{"compound": "MoSi2-type PdZr2", "space_group": "I4/mmm", "system": "(100) face, t_film = 5.0 Å", "method": "DFT-PBEsol", "remark": "doubtful: the cell's symmetry or starting geometry may have kept it from a lower structure", "work function [eV]": 3.72}
{"compound": "PtSe2", "system": "In substituting for Pt in a sheet, 8.33% In", "method": "DFT-PBEsol", "work function [eV]": 5.65}
{"compound": "PdGe (palladium monogermanide)", "system": "slab model of the (001) surface, about 10 Å thick, with aluminum in place of the outermost germanium", "method": "rVV10", "work function [eV]": 4.24}
{"compound": "ZrSi2-type hafnium disilicide", "system": "(110) face, t_film = 7.1 Å", "method": "DFT-PBE", "work function [eV]": 3.25, "measured": "HfSi2 (Cmcm): work function 4.51 eV (298 K)"}
{"compound": "NiCo2Si6", "space_group": "Immm", "system": "(110) face, t_film = 12.2 Å", "method": "DFT (LDA)", "work function [eV]": 5.13}
{"compound": "AlCu", "space_group": "P-6m2", "system": "(11-20) surface, 5.5 Å film", "method": "DFT-r2SCAN", "work function [eV]": 4.10}
{"compound": "Ni (nickel)", "system": "slab model of the (110) surface, about 7 Å thick, with copper in place of the outermost nickel", "method": "DFT-PBEsol", "work function [eV]": 4.62}
{"compound": "PtSeTe", "space_group": "P3m1", "system": "(11-20) face, t_film = 9.8 Å", "method": "DFT-PBEsol", "work function [eV]": 4.76}
{"compound": "IrLaSi3", "space_group": "I4mm", "system": "(100) face, t_film = 8.5 Å", "method": "DFT (LDA)", "work function [eV]": 4.40}
{"compound": "ordered SnSTe0.75Se0.25", "space_group": "P3m1", "system": "ultrathin sheet, 2-layer-thick film", "method": "PBEsol+D3", "remark": "doubtful", "work function [eV]": 4.88}
{"compound": "FeCo", "system": "slab model of the (001) surface, roughly 8 Å in thickness, corresponding to a {110} face of the cubic parent", "method": "DFT (LDA)", "work function [eV]": 5.20}
{"compound": "ordered Ta0.5Nb0.5As0.5P0.5", "space_group": "Imm2", "system": "(010) face, t_film = 5.1 Å", "method": "DFT-PBEsol", "work function [eV]": 4.23}
{"compound": "ordered ZrSi0.5Ge0.5", "space_group": "P2_1/m", "system": "(010) face, t_film = 5.8 Å", "method": "DFT-PBE", "work function [eV]": 3.73}
{"compound": "ordered Zr0.5Ti0.5SeTe", "space_group": "Pm", "system": "ultrathin sheet, 3-layer-thick film", "method": "DFT (LDA)", "remark": "doubtful", "work function [eV]": 5.25}
{"compound": "C (carbon)", "space_group": "Fmmm", "system": "ultrathin sheet, 2-layer-thick film", "method": "rev-vdW-DF2", "work function [eV]": 4.43, "measured": "C (P63/mmc): work function 4.8 eV (film, 7 layers, Kelvin probe force microscopy in ultra-high vacuum)"}
{"compound": "TiNb", "space_group": "Cmmm", "system": "(100) face, t_film = 9.7 Å", "method": "DFT-r2SCAN", "work function [eV]": 3.49}
{"compound": "Ga2CuSiN4", "space_group": "P-6m2", "system": "(11-20) face, t_film = 4.8 Å", "method": "DFT-PBE", "work function [eV]": 5.25}
{"compound": "ReSTe", "space_group": "R3m", "system": "ultrathin sheet, 3-layer-thick film", "method": "DFT-PBE", "remark": "doubtful", "work function [eV]": 4.59}
{"compound": "LiZrNbCu", "space_group": "Pmm2", "system": "(010) surface, 6.5 Å film", "method": "DFT (LDA)", "work function [eV]": 3.70}
{"compound": "Ni2LaSi2", "space_group": "I4/mmm", "system": "(100) face, t_film = 6.1 Å", "method": "DFT-PBEsol", "work function [eV]": 3.82}
{"compound": "Ta2CAl", "space_group": "R-3m", "system": "(11-20) face, t_film = 4.6 Å", "method": "DFT-PBE", "work function [eV]": 3.40}
{"compound": "CrTiCl6", "space_group": "C2", "system": "ultrathin sheet, 2-layer-thick film", "method": "DFT (LDA)", "work function [eV]": 5.42}
{"compound": "D022 tantalum trialuminide", "system": "(100) face, t_film = 11.5 Å", "method": "DFT-r2SCAN", "work function [eV]": 4.39, "measured": "TaAl3 (phase not stated): work function 3 eV (1500 K, approximate)"}
{"compound": "L12 FePd3", "system": "(111) face, t_film = 6.6 Å", "method": "DFT-r2SCAN", "work function [eV]": 4.93}
{"compound": "WGeSi", "space_group": "I4mm", "system": "(110) face, t_film = 9.3 Å", "method": "r2SCAN+D3(BJ)-ATM", "work function [eV]": 4.34}
{"compound": "Cu (copper)", "space_group": "Fm-3m", "system": "(111) face, t_film = 10.3 Å", "method": "PBEsol+D3(BJ)", "work function [eV]": 4.93, "measured": "work function 4.94 eV (fcc, (111) face, photoemission spectral width with He I)"}
{"compound": "TiHfN", "space_group": "Pmn2_1", "system": "(100) face, t_film = 7.8 Å", "method": "DFT-PBE", "work function [eV]": 3.27}
{"compound": "ordered Ta0.5Nb0.5N", "space_group": "Imm2", "system": "(100) face, t_film = 8.9 Å", "method": "vdW-DF-C09", "work function [eV]": 3.99}
{"compound": "CuCo", "space_group": "P-6m2", "system": "(11-20) face, t_film = 3.7 Å", "method": "DFT-PBE", "work function [eV]": 4.48}
{"compound": "EuGe2-type CaSi2", "space_group": "P-3m1", "system": "(11-20) surface, 5.8 Å film", "method": "DFT-PBE", "work function [eV]": 4.01}
{"compound": "L12 GaNi3", "system": "(111) face, t_film = 8.1 Å", "method": "DFT-PBEsol", "work function [eV]": 4.92}
{"compound": "SnCu", "system": "(10-10) film, about 7 Å thick", "method": "DFT-r2SCAN", "work function [eV]": 4.32}